## YMn2GeSi, (100) surface slab, approximately 8 Å thick, with Re on the outermost Mn sites
DFT (r2SCAN) results
computed band gap Eg: 0.00 eV

## TaV5W6, (001) surface slab, approximately 13 Å thick, {110} in cubic notation
DFT (r2SCAN) results
computed band gap Eg: 0.00 eV

## monoclinic Ni8Ga2Sb [C2/m, no. 12]
hybrid DFT (HSE06) results
computed band gap Eg: 0.00 eV

## hexagonal Zr2PtPdGa2(11-20) surface [P-6m2, no. 187], film 4.5 angstroms in thickness
DFT-PBEsol results
computed band gap Eg: 0.00 eV

## triclinic Ir4P3N5 [P1, no. 1]
AM05 results
computed band gap Eg: 0.33 eV

## tetragonal Sr2ScO3F(100) surface [P4/nmm, no. 129], film 8.0 angstroms in thickness
hybrid DFT (HSE06) results
computed band gap Eg: 4.37 eV
observed: bulk Sr2ScO3F (K2MgF4-type layered perovskite, I4/mmm): band gap = 5.38 eV (powder, diffuse reflectance spectroscopy)

## orthorhombic BaSrZrS2Te2 [Cmcm, no. 63]
N12 results
computed band gap Eg: 0.00 eV

## triclinic NiV2F12 [P-1, no. 2], atomically thin sheet, 1L
HISS results
computed band gap Eg: 4.07 eV

## tetragonal Ni8Sb(001) surface [I4/mmm, no. 139], film 3.6 angstroms in thickness
PBEsol+DMFT results
computed band gap Eg: 0.00 eV

## FrTl2Cl3 [I4/mmm], (100) surface, 9.4 Å film
hybrid DFT (HSE06) results
computed band gap Eg: 4.34 eV

## triclinic In4Hf2SnO12 [P1, no. 1]
DSH results
computed band gap Eg: 4.59 eV

## KAg3Te2 [C2/m]
DFT-PBEsol results
remark: doubtful: the gap is so narrow that the bands may be crossed or inverted
computed band gap Eg: 0.07 eV